Q: What does PET-OMat-S (machine-learned potential) give for NiGaSb (R-3m)?
A: The elastic constant C44 is 26.14 GPa, the Poisson's ratio (Hill average) is 0.387, the longitudinal speed of sound in a polycrystal is 3.952 km/s, the transverse speed of sound in a polycrystal is 1.694 km/s and the elastic Debye temperature is 215.8 K.

Task: estimate the SevenNet-0 (machine-learned potential) result for Sc2ZnGeO6 (R-3, #148).
Answer: volume 11.2 Å³/atom

Q: What does PBEsol+D3 give for SrZn2O3 (Immm, #71)?
A: The hole mass (harmonic mean over directions) is 0.999 m_e.

Q: What does r²SCAN give for Pb2SnSTe2 (P3m1, #156) (+1.6% biaxial strain in the (0001) plane)?
A: The energy relative to the unstrained cell is 3.322 meV/atom and the mean in-plane stress, positive in tension is 1.053 GPa.

Q: What does HSE12s give for wurtzite CdO (started as wurtzite)?
A: The calculated smallest direct gap is 1.403 eV.
Measurements on CdO (Fm-3m) find a smallest direct gap of 2.28 eV (100 K, thermoreflectance).

Q: What does SCAN give for NbRuNiCu (Pmmm, #47)?
A: The formation energy is -0.18 eV/atom.

Task: estimate the PBEsol+SOC result for NbRhSb (F-43m, #216).
Answer: density of states within about 0.4 eV of the Fermi level 1.178 states/eV per atom and largest spin moment on one atom 0.000 μB

Q: What does HSE give for LaFeGe (I41md, #109) (remark: not the ground state)?
A: The net magnetic moment is 1.00 μB/atom.